monoclinic Ti$_{2}$ZrHfSe$_{8}$ (Pm) was studied in DFT (PBEsol), where its atomic volume equals 21.1 Å³/atom.

rhombohedral SnSi$_{3}$ (R3m) was studied in GFN1-xTB (tight binding), where its atomic volume equals 24.1 Å³/atom.

hexagonal GaInSc$_{2}$O$_{6}$ (P$\bar{6}$m2) was studied in r2SCAN meta-GGA, where its atomic volume equals 12.0 Å³/atom.

monoclinic Sn$_{3}$GeSi$_{2}$N$_{8}$ (Pm) (+1.6% biaxial strain in the (010) plane) was studied in PBE+D3(BJ), where its atomic volume equals 14.3 Å³/atom.

Within SevenNet-l3i5 (machine-learned potential), monoclinic GeCO$_{4}$ (C2) is found to have an atomic volume of 14.5 Å³/atom.

Within DFT (PBEsol), LiBiHf2O6 (I-42m) (at 16 GPa) is found to have an atomic volume of 11.7 Å³/atom.

Within PET-OMAD-S (machine-learned potential), tetragonal Zr$_{2}$N (P4$_{2}$/mnm) (+1.2% uniaxial strain along [001]) is found to have an atomic volume of 15.8 Å³/atom.

Within PET-OMat-S (machine-learned potential), rhombohedral InB$_{3}$P$_{4}$ (R3m) (at 3 GPa) is found to have an atomic volume of 14.3 Å³/atom.

rhombohedral AlScO$_{3}$ (R3c) (-1.6% biaxial strain in the (0001) plane) was studied in PET-MAD-S 1.6 (machine-learned potential), where its atomic volume equals 9.6 Å³/atom. When unstrained AlScO3 (Pnma) is measured, the volume is 9.30 Å³/atom (diffraction).

tetragonal PdCo$_{2}$RuSi$_{8}$ (P4/mmm) was studied in DFT (PBEsol), where its atomic volume equals 13.8 Å³/atom.

Within PBE+D3(BJ), trigonal Zn$_{3}$S$_{2}$Se (P3m1) (-4.5% biaxial strain in the (0001) plane) is found to have an atomic volume of 19.7 Å³/atom.

Within PET-MAD-S 1.6 (machine-learned potential), trigonal Hg$_{3}$Zn$_{3}$Se$_{2}$Te$_{4}$ (P3m1) is found to have an atomic volume of 29.9 Å³/atom.

rhombohedral InBiSb$_{2}$Te$_{6}$ (R3m) (at 2 GPa) was studied in DFT-LDA, where its atomic volume equals 30.0 Å³/atom.

Within DFT (PBE), orthorhombic MoW$_{4}$N$_{5}$ (Amm2) (+1% uniaxial strain along [010]) is found to have an atomic volume of 10.4 Å³/atom.

Within DFT (PBE), fcc Ru is found to have an atomic volume of 13.8 Å³/atom. As measured, Ru (P63/mmc) has a volume of 13.55 Å³/atom (diffraction).

tetragonal ZrO$_{2}$ (P4$_{2}$/nmc) (-1% uniaxial strain along [001]) was studied in rigid-ion Morse (force field) (remark: doubtful), where its atomic volume equals 10.9 Å³/atom. Measurements on unstrained ZrO2 (P42/nmc) find a volume of 11.13 Å³/atom (diffraction).